Calculated properties

Q: What does PET-MAD-S 1.6 (machine-learned potential) give for Mg5Cd2O7 (I4/mmm) (+1.5% biaxial strain in the (001) plane)?
A: The energy relative to the unstrained cell is 4.166 meV/atom and the mean in-plane stress, positive in tension is 3.961 GPa.

Task: estimate the GGA-PBEsol result for RuFe (R-3m, #166) (remark: not the ground state; doubtful: it includes the strain energy of another functional's geometry).
Answer: energy relative to the Cmmm structure -131.0 meV/atom

Task: estimate the GGA-PBE result for TlInAs2 (P4/mmm).
Answer: formation energy 0.10 eV/atom

Task: estimate the LDA result for YSc2InN4 (R-3m, #166).
Answer: calculated band gap 0.64 eV

Task: estimate the GGA-PBEsol result for ordered Ta0.5Nb0.5WMo (Amm2, #38).
Answer: longest distance from Ta to its first shell of neighbours 2.788 Å

Task: estimate the PET-MAD-S 1.6 (machine-learned potential) result for GeSiCSn (P3m1, #156).
Answer: volume 18.4 Å³/atom

Q: What does SevenNet-l3i5 (machine-learned potential) give for InAlSe3 (P63/mmc)?
A: The volume is 25.1 Å³/atom.

Q: What does r²SCAN give for Nb3AlC2 (P63/mmc, #194) (+2% biaxial strain in the (0001) plane)?
A: The volume is 13.8 Å³/atom.

Q: What does HSE give for a two-dimensional crystal of ordered SnS1.5Se0.5?
A: The calculated smallest direct gap is 1.797 eV.

Q: What does PW91 give for ordered Hf0.5Zr0.5O2 (P-4m2, #115)?
A: The electron effective mass is 0.89 m_e.

Task: estimate the MACE-MPA-0 (machine-learned potential) result for ordered CuGa0.5In0.5O2 (P-3m1, #164).
Answer: bulk modulus 129 GPa

Q: What does GGA-PBEsol give for WReSSe3 (P3m1) (at 4 GPa)?
A: The calculated band gap is 0.00 eV.

Task: estimate the PBE+D3 result for greenockite (CdS).
Answer: volume 25.1 Å³/atom
Experimentally, it has a volume of 25.12 Å³/atom (diffraction).

Q: What does GGA-PBEsol give for WTeMo2O12 (Cm, #8)?
A: The shortest distance from W to its first shell of neighbours is 1.794 Å and the longest distance from W to its first shell of neighbours is 2.087 Å.

Q: What does GGA-PBEsol give for ordered In0.5GaAl0.5O3 (Cm, #8) (+3% uniaxial strain along [010])?
A: The calculated band gap is 2.14 eV.

Task: estimate the MACE-MPA-0 (machine-learned potential) result for orthorhombic perovskite ScAlO3 (+1.5% uniaxial strain along [001]).
Answer: volume 9.6 Å³/atom
In experiments on unstrained ScAlO3 (Pnma), the volume is 9.30 Å³/atom (283 K, diffraction).

Q: What does HSE06@PBE give for GaAl2InN4 (Pmm2)?
A: The calculated smallest direct gap is 1.842 eV.

Q: What does PET-OMAD-S (machine-learned potential) give for ordered Mg0.75Hg0.25O (Cmmm, #65) (-1.5% biaxial strain in the (100) plane)?
A: The energy relative to the unstrained cell is 3.770 meV/atom and the mean in-plane stress, positive in tension is -3.777 GPa.

Q: What does LDA give for rhombohedral LaAlO3 (+1.6% uniaxial strain along [1-100])?
A: The lowest optical phonon at the zone centre (negative if imaginary) is 45.66 cm⁻¹, the mean electronic relative permittivity is 4.733 and the long-wavelength refractive index (mean over directions) is 2.176.
Experimentally, unstrained LaAlO3 (R-3c) has a refractive index of 2 (at 1240 nm, spectroscopic ellipsometry). Experimentally, unstrained LaAlO3 (perovskite, R-3c) has an electronic permittivity of 4.51 (single crystal, FTIR reflectivity with factorized TO-LO fit).

Task: estimate the PBE+D3(BJ) result for ordered Sn0.25Si1.25Ge0.5C (P3m1, #156) (-1.5% biaxial strain in the (10-10) plane).
Answer: density of states within about 0.4 eV of the Fermi level 0.144 states/eV per atom

Q: What does MACE-MPA-0 (machine-learned potential) give for ordered Sr0.5Ca0.5AlO3 (P4/mmm, #123) (+1.5% uniaxial strain along [001])?
A: The energy relative to the unstrained cell is 1.214 meV/atom and the uniaxial stress, positive in tension is 2.247 GPa.

Task: estimate the GGA-PBEsol result for CuAl3 (Pm-3m, #221).
Answer: longitudinal speed of sound in a polycrystal 6.143 km/s, transverse speed of sound in a polycrystal 3.114 km/s and elastic Debye temperature 424.1 K

Task: estimate the GGA-PBEsol result for CrCo3Si4 (R3).
Answer: density of states within about 0.2 eV of the Fermi level 0.874 states/eV per atom, spin polarisation near the Fermi level -7.59 % and largest spin moment on one atom 0.183 μB

Task: estimate the PET-MAD-S 1.6 (machine-learned potential) result for Ag2CuIn (P3m1).
Answer: shear modulus (Hill average) 25.43 GPa, Young's modulus (Hill average) 68.87 GPa, elastic constant C11 98.84 GPa, elastic constant C12 65.89 GPa, elastic constant C13 62.60 GPa and elastic constant C33 132.0 GPa